## Fe3Al2Si4 [Cmcm, orthorhombic]
HSE06 hybrid DFT results
volume: 12 Å3/atom
measured: volume 12.81 Å³/atom (293 K, diffraction)

## DyNiSb [F-43m, cubic]
r2SCAN+D3 results
unit-cell edge length a: 6.273 angstrom
measured: a = 6.298 Å (MgAgAs type (half-Heusler))

## orthorhombic Co2Si
LAK results
volume: 11 Å3/atom
measured: volume 10.89 Å³/atom (diffraction)

## Mg3Al2Si3O12 garnet
DFT (PBEsol) results
remark: the highest of several
zone-center LO phonon frequency: 1027 1/cm

## Zr5Pb3 [P63/mcm]
r2SCAN meta-GGA results
unit-cell edge length a: 8.630 angstrom
lattice parameter c: 5.867 angstrom
measured: a = 8.529, c = 5.864 Å (D8_8)

## BN [F-43m]
RPBE results
unit-cell edge length a: 3.644 angstrom
measured: a = 3.616 Å (zincblende, X-ray powder diffraction)

## orthorhombic BeSiN2
OFR2 results
calculated direct gap Eg^dir: 5.37 eV

## Zn2P2S6 [C2/m]
OFR2 results
formation enthalpy: -0.5 eV/atom

## AlV4S8 [F-43m]
MS2 results
magnetic moment per atom: 0.5 μB per atom

## cubic AlSb
r2SCAN+rVV10 results
top Γ-point phonon frequency ν_max with the long-range dipole-dipole (LO-TO) correction: 336 1/cm
zone-center LO phonon frequency: 336 1/cm
measured: zone-centre LO phonon 344 cm⁻¹

## HfAu [P4/nmm, tetragonal]
revTPSS results
volume: 19 Å3/atom

## rhombohedral CsGeCl3
DFT (PBEsol) results
volume: 30 Å3/atom

## Bi2O2Se [I4/mmm, tetragonal], structure from r2SCAN relaxation
DD-r2SCANH with spin-orbit coupling results
calculated bandgap: 1.0 eV

## A15 Nb3Pb [Pm-3n]
HSE06 hybrid DFT results
formation enthalpy: 0.0 eV/atom
measured: formation enthalpy -41.6 kJ/mol, or -0.1078 eV/atom (high-temperature direct synthesis calorimetry)

## beta-pyrochlore KOs2O6
vdW-DF2 results
P-wave velocity: 5.83 km/s
shear sound velocity: 3.39 km/s
T_Debye: 450 K
measured: Debye temperature 280 K (β-pyrochlore)

## LiV3O8 [P2_1/m, monoclinic]
B3LYP results
remark: without LO-TO splitting
maximum zone-center phonon frequency (no LO-TO splitting): 1088 1/cm